Simulation summary

* ordered Ga1.5Al0.5O3 (R3), (0001) biaxial strain, ε = +1.5%: HSE06@PBE calculated E_gap 4.36 eV; vs observed: Ga1.5Al0.5O3 (alloy, monoclinic beta, C2/m): band gap 5.15 eV (film, XPS energy loss onset)